{"compound": "InGaAl2Sb4", "space_group": "P222", "method": "MACE-MPA-0 (machine-learned potential)", "formation energy [eV per atom]": 0.04}
{"compound": "O'3-NaNiO2", "space_group": "C2/m", "system": "(100) surface, 5.0 Å film", "method": "HSE03", "calculated band gap [eV]": 1.04}
{"compound": "WMoSe2Te2", "space_group": "P3m1", "system": "substitutional antimony impurity at the tellurium site (Sb_Te) (site 3 of 4), 1 in 12", "method": "DFT (PBE)", "calculated gap between filled and empty levels [eV]": 0.000}
{"compound": "LaB6", "space_group": "Pm-3m", "method": "DFT-LDA", "volume [Å³ per atom]": 9.9, "experiment": "volume = 10.26 Å³/atom (diffraction)"}
{"compound": "CdMgTe2", "space_group": "P3m1", "system": "(11-20) surface, 11.4 Å film", "method": "DFT (PBEsol)", "calculated band gap [eV]": 1.92}
{"compound": "ordered Ge0.5Si2.5N4", "space_group": "Pm", "system": "neutral silicon vacancy defect (Vac_Si) (site 5 of 5), 28-atom cell", "method": "DFT (PBE)", "mean outward shift of the defect site's first shell of neighbours [Å]": 0.091, "largest shift of a host atom [Å]": 0.161}
{"compound": "HfTiGe2Si2", "space_group": "C2", "system": "(100) surface, 4.4 Å film", "method": "RPBE", "work function [eV]": 4.00}
{"compound": "PbSb2O3S3", "space_group": "Cm", "system": "neutral oxygen vacancy defect (Vac_O) (site 1 of 2), 27-atom cell, from the pure elements", "method": "DFT-LDA", "remark": "doubtful: it includes the strain energy of another functional's geometry", "formation energy [eV]": 3.12}
{"compound": "Si-I", "system": "substitutional oxygen dopant (O_Si), 1 in 54", "method": "DFT (PBE)", "remark": "doubtful", "net spin moment of the cell [μB]": 0.248, "largest spin moment on one atom [μB]": 0.070}
{"compound": "ordered Ga0.5Al1.5O3", "space_group": "R3", "system": "substitutional germanium impurity at the aluminum site (Ge_Al) (site 2 of 3), 1 in 12", "method": "DFT (r2SCAN)", "net spin moment of the cell [μB]": 1, "largest spin moment on one atom [μB]": 0.289}
{"compound": "half-Heusler TaFeSb", "space_group": "F-43m", "system": "(110) face, 6.2 Å film", "method": "DFT (PBEsol)", "surface energy [J/m²]": 2.33}
{"compound": "In5GaAl4P10", "space_group": "Pm", "method": "DFT (PBEsol)", "density [g/cm³]": 3.867, "mean distance to the nearest neighbour [Å]": 2.409, "lattice constant a [Å]": 6.939, "lattice constant b [Å]": 4.014, "lattice constant c [Å]": 16.52, "β of the conventional cell [°]": 98.01}